Task: estimate the r2SCAN meta-GGA result for monoclinic C4H6 (space group C2/m) ((001)-plane biaxial strain: -1.5%) (remark: doubtful).
Answer: hole mass (harmonic mean over directions) 1.243 m_e

Q: What does DFT (PBEsol) give for tetragonal Hg2BeSTe2 (space group I-4m2) (remark: doubtful: the gap is so narrow that the bands may be crossed or inverted)?
A: The computed band gap is 0.05 eV.

Q: What does r²SCAN-L give for HgSiCl6 (space group R-3)?
A: The volume is 22.5 Å³ per atom.

Task: estimate the r²SCAN+rVV10 result for trigonal Ge2Zn2SeTe3 (space group P3m1).
Answer: density 4.798 g/cm³, mean distance to the nearest neighbour 2.614 Å, lattice constant a 4.075 Å, lattice constant c 17.75 Å and mean distance from the Ge site to its 3 nearest neighbours 2.781 Å

Experiment gives LaSb (Fm-3m) a bulk modulus of 71.5 GPa.
Task: estimate the N12 result for tetragonal LaSb (lanthanum antimonide) (space group P4/mmm).
Answer: bulk modulus 60 GPa

Q: What does HSE06 hybrid DFT give for tetragonal Sr2B2SiO7 (space group P-421m)?
A: The computed smallest direct gap is 7.095 eV.

Q: What does r2SCAN meta-GGA give for hexagonal La3NbSb5 (space group P63/mcm) (remark: doubtful: it includes the strain energy of another functional's geometry)?
A: The formation energy is -1.05 eV per atom.

Task: estimate the BEEF-vdW result for orthorhombic AgZnTe2 (space group Aem2) (remark: doubtful: it includes the strain energy of another functional's geometry).
Answer: energy relative to the I-42d order -0.316 meV/atom

Task: estimate the AM05 result for tetragonal CaCo2AsP (space group I4mm) (remark: doubtful: it includes the strain energy of another functional's geometry).
Answer: formation energy -0.78 eV per atom

Q: What does DFT-LDA give for H2Hg2O3 (space group P-3m1)?
A: The volume is 11.1 Å³ per atom.

Q: What does DFT-LDA give for tetragonal Pd2Ni2GeSi (space group P4mm)?
A: The density of states within about 0.2 eV of the Fermi level is 0.154 states/eV per atom.

In the lab, unstrained HfS2 (phase not stated) shows a band gap of 2.0 eV (bulk).
Q: What does rev-vdW-DF2 give for trigonal HfS2 (hafnium disulfide) (space group P-3m1) (using the PtS2 cell parameters)?
A: The computed band gap is 0.00 eV.

Q: What does HSE12 give for rhombohedral SnPbAs2 (space group R3m)?
A: The density of states within about 0.2 eV of the Fermi level is 0.356 states/eV per atom and the mean Fermi velocity is 8.739 10⁵ m/s.

Q: What does PET-OMAD-S (machine-learned potential) give for tetragonal SrLaCu2Ge12 (space group I4/mmm) (remark: without LO-TO splitting)?
A: The highest zone-center phonon frequency is 246 cm⁻¹.

Q: What does r2SCAN meta-GGA give for monoclinic CdHgZn6Te8 (space group Cm) (-1.5% [010] uniaxial strain)?
A: The lattice constant a is 30.09 Å, the lattice constant b is 4.320 Å, the lattice constant c is 7.633 Å, the density is 5.972 g/cm³, the mean distance to the nearest neighbour is 2.668 Å and the shortest distance from Cd to its first shell of neighbours is 2.775 Å.

Experiment gives unstrained Ti3Sb (A15, Pm-3n) a band gap of 0 eV (a metal, no gap).
Q: What does r2SCAN meta-GGA give for A15 Ti3Sb ((001)-plane biaxial strain: -1.6%)?
A: The computed band gap is 0.00 eV.

Task: estimate the DFT (PBEsol) result for tetragonal CaCdGa3 (space group I-4m2).
Answer: computed band gap 0.00 eV

Task: estimate the r2SCAN meta-GGA result for WCo2Ni (space group P4/mmm) (-1.2% uniaxial strain along [001]) (remark: doubtful: the average over energy may be far from the value at the Fermi level itself, and can even change the other way).
Answer: density of states within about 0.2 eV of the Fermi level 0.486 states/eV per atom

Q: What does SevenNet-0 (machine-learned potential) give for tetragonal Sm2ZnSi (space group P4/mmm)?
A: The elastic constant C44 is 26.65 GPa, the Poisson's ratio (Hill average) is 0.375, the longitudinal speed of sound in a polycrystal is 3.439 km/s, the transverse speed of sound in a polycrystal is 1.539 km/s and the elastic Debye temperature is 180.9 K.

Q: What does DFT-LDA give for La4Li4SiGe3 (space group C2)?
A: The density of states within about 0.4 eV of the Fermi level is 0.838 states/eV per atom.

Task: estimate the r2SCAN meta-GGA result for monoclinic TaNbN2 (space group Pm) (Pm chemical order, 33% hetero-pairs).
Answer: volume 11.4 Å³ per atom

Q: What does r2SCAN meta-GGA give for rhombohedral CsCrSe2 (space group R-3m)?
A: The mean electron effective mass is 0.43 electron masses.

Task: estimate the SevenNet-l3i5 (machine-learned potential) result for tetragonal Mo3Fe2 (space group P4/mmm).
Answer: formation energy 0.06 eV per atom

Task: estimate the HLE17 result for Ta2TiSi3C6 (space group P3m1) (+3% biaxial strain in the (11-20) plane) (remark: doubtful: the average over energy may be far from the value at the Fermi level itself, and can even change the other way).
Answer: density of states within about 0.4 eV of the Fermi level 0.339 states/eV per atom

Q: What does SCAN give for orthorhombic ZrGe (zirconium monogermanide) (space group Pnma)?
A: The volume is 18.7 Å³ per atom.

Task: estimate the DFT (PBEsol) result for monoclinic Sr2GeO2Te2 (space group C2/m) (external pressure of 3 GPa).
Answer: hole mass (harmonic mean over directions) 0.325 m_e

Q: What does DFT (PBEsol) give for rhombohedral CaIn2CdCl6 (space group R3)?
A: The elastic constant C33 is 26.08 GPa, the elastic constant C44 is 10.13 GPa, the Poisson's ratio (Hill average) is 0.368, the longitudinal speed of sound in a polycrystal is 3.242 km/s, the transverse speed of sound in a polycrystal is 1.483 km/s and the elastic Debye temperature is 164.2 K.

Q: What does PET-OMAD-S (machine-learned potential) give for tetragonal Pb4CdS5 (space group I4)?
A: The formation energy is -0.54 eV per atom.

Q: What does DFT (PBEsol) give for tetragonal Sc2FeIr (space group P4/mmm)?
A: The bulk modulus is 147 GPa.

As measured, KCoF3 (P4/mmm) has an ordered moment of 3.33 μB (powder, for Co, neutron diffraction).
Task: estimate the DFT-LDA result for tetragonal KCoF3 (potassium cobalt fluoride) (space group P4/mmm).
Answer: density of states within about 0.4 eV of the Fermi level 0.711 states/eV per atom and largest spin moment on one atom 2.559 μB

Q: What does r2SCAN meta-GGA give for tetragonal Sc5OsPd4 (space group P4/mmm)?
A: The volume is 17.5 Å³ per atom.

Task: estimate the PBEsol+SOC result for tetragonal Pu2InSi (space group P4/mmm) (remark: not the ground state).
Answer: net magnetic moment 0.00 μB per atom